First-principles data

We ran r2SCANh on Cu3Nb2O8 (P-1, no. 2) and found that its volume is 11.4 Å³ per atom.
We ran r2SCAN+rVV10 on melilite-type Ba2MgGe2O7 and found that its volume is 16.1 Å³ per atom.
We ran PBEsol on Ti2InN (P6_3/mmc, no. 194) and found that its volume is 14.0 Å³ per atom.
When calcite-type TiBO3 is calculated with r2SCAN+rVV10, the volume is 9.3 Å³ per atom. Experiment gives it a volume of 9.42 Å³/atom (diffraction).
We ran r²SCAN on HfMoSi (Pnma, no. 62) and found that its volume is 16.4 Å³ per atom.
We ran HSEsol on CdZn15Be16Te32 (I-4m2, no. 119) and found that its volume is 25.0 Å³ per atom.
When MgMnF5 (P-1, no. 2) is calculated with r2SCAN+rVV10, the volume is 12.2 Å³ per atom.
We ran r²SCAN on Co3O4 (Fd-3m) and found that its volume is 9.3 Å³ per atom. As measured, it has a volume of 9.37 Å³/atom (diffraction).
We ran r2SCAN+U on SrNi4O8 (P-1, no. 2) and found that its volume is 12.6 Å³ per atom.
When HfZrN2 (R-3m, no. 166) is calculated with LDA, the volume is 11.4 Å³ per atom.
When Ta6Nb5Rh (Immm, no. 71) is calculated with r²SCAN, the volume is 17.6 Å³ per atom.
We ran HSE06+D3 on HgZrS2 (C2/m, no. 12) and found that its volume is 23.9 Å³ per atom.
We ran r2SCANh on Mg8Hg4Zn4TeS15 (Cm, no. 8) and found that its volume is 23.0 Å³ per atom.
When Hf4CoAg (P4/mmm, no. 123) is calculated with PBEsol, the volume is 18.5 Å³ per atom.
We ran r²SCAN on ZrVTc2 (Fm-3m, no. 225) and found that its volume is 15.5 Å³ per atom.
When Sr7MgAl16Si16O64 (P1, no. 1) (NM calculation) is calculated with r²SCAN, the volume is 13.5 Å³ per atom.
We ran HSE06+D3 on MgIn2GeN4 (I-42m, no. 121) and found that its volume is 13.2 Å³ per atom.
When RbK2GdV2O8 (P-3m1, no. 164) is calculated with r2SCAN+U, the volume is 16.9 Å³ per atom. Measurements on it find a volume of 17.03 Å³/atom (diffraction).
When ZnSiO3 ilmenite is calculated with r²SCAN, the volume is 9.0 Å³ per atom. Experiment gives ZnSiO3 (C2/c) a volume of 11.05 Å³/atom (diffraction).
We ran r2SCAN+rVV10 on KLi2PSe4 (I-42m, no. 121) and found that its volume is 24.3 Å³ per atom.
We ran HSE06 on Y(SeO3)F (P21/c) and found that its volume is 13.7 Å³ per atom.
We ran PBEsol on La8Zn7C8Sb (Cm) and found that its volume is 19.8 Å³ per atom.
When PbFCl-type SrClF is calculated with r2SCAN+rVV10, the volume is 19.4 Å³ per atom. In the lab, it shows a volume of 19.74 Å³/atom (diffraction).
We ran r²SCAN on Pa2AuAl3 (P6_3/mmc, no. 194) and found that its volume is 19.4 Å³ per atom.
We ran r2SCAN+U+rVV10 on Li3CuF6 (R-3, no. 148) and found that its volume is 9.8 Å³ per atom.
When Bi4SeS5 (C2/m) is calculated with r2SCAN+rVV10, the volume is 28.2 Å³ per atom.
We ran r²SCAN on Ba5Sb2O2 (P4/mmm, no. 123) and found that its volume is 33.7 Å³ per atom.
We ran r²SCAN on LiBiBr4 (C2/m, no. 12) and found that its volume is 31.8 Å³ per atom.
When Pd5HgSe (P4/mmm, no. 123) is calculated with r²SCAN, the volume is 16.6 Å³ per atom.
We ran r²SCAN on YRh6Sb4 (P-6m2, no. 187) and found that its volume is 18.1 Å³ per atom.
We ran r²SCAN on RaSr7Ta32O88 (P312, no. 149) and found that its volume is 13.2 Å³ per atom.
When hexagonal Mn5Si3 is calculated with r²SCAN, the volume is 12.7 Å³ per atom. When Mn5Si3 (P63/mcm) is measured, the volume is 12.44 Å³/atom (diffraction).